First-principles data

Hf2ZrRuN4 in Pmmm, +1.6% biaxial strain in the (001) plane by DFT (PBE) => theoretical VBM–CBM gap 0.00 eV
TiCoNiSi6 in P3m1 by DFT (PBEsol) (remark: doubtful: the average over energy may be far from the value at the Fermi level itself, and can even change the other way) => electronic density of states near the Fermi level (within about 0.2 eV) 0.254 states/eV per atom
Sc4InAlN6 in C2/m by DFT-LDA => electron band mass 0.46 mₑ
Au4Ga4S3Se5 in P3m1 by DFT-LDA => mean atomic volume 22.5 Å^3/atom
BaGe6N8 in Imm2 by GLLB-SC => hole effective mass (harmonic mean over directions) 1.601 mₑ
AuCu3-type YSn3 in Pm-3m by DFT (PBEsol) => heat of formation -0.52 eV/atom; vs measured: formation enthalpy = -209.2 kJ/mol (calorimetry)
WV2S6, sheet by MACE-MPA-0 (machine-learned potential) => heat of formation -0.87 eV/atom
GaAl3N4 in Cm by SCAN => mean atomic volume 10.6 Å^3/atom
WMo in I4_1/amd by DFT (PBEsol) => mean atomic volume 15.5 Å^3/atom
Sc2InAl2N5 in Imm2, ordered, space group Imm2, 68% unlike pairs by r2SCAN meta-GGA => mean atomic volume 10.5 Å^3/atom
InAl2AsBi2 in Cm by DFT-LDA => theoretical VBM–CBM gap 0.00 eV
WMo2VS8 in Pmm2 by GFN1-xTB (tight binding) => mean atomic volume 16.8 Å^3/atom
IrCoNiAl in F-43m by DFT (PBE) (remark: doubtful) => spin polarization P close to the Fermi level -58.35 %
rhombohedral perovskite KNbO3 by DFT (PBEsol) => highest Gamma-point phonon wavenumber of the calculated cell 887.1 cm⁻¹
Ta2Nb3TiC6 in Pm by DFT-LDA (remark: doubtful: it includes the strain energy of another functional's geometry) => heat of formation -0.76 eV/atom
V2WTiO8 in Pm by r2SCAN+rVV10 => electronic density of states near the Fermi level (within about 0.4 eV) 0.293 states/eV per atom, spin polarization P close to the Fermi level 78.18 %, largest atomic spin magnetic moment 1.577 μ_B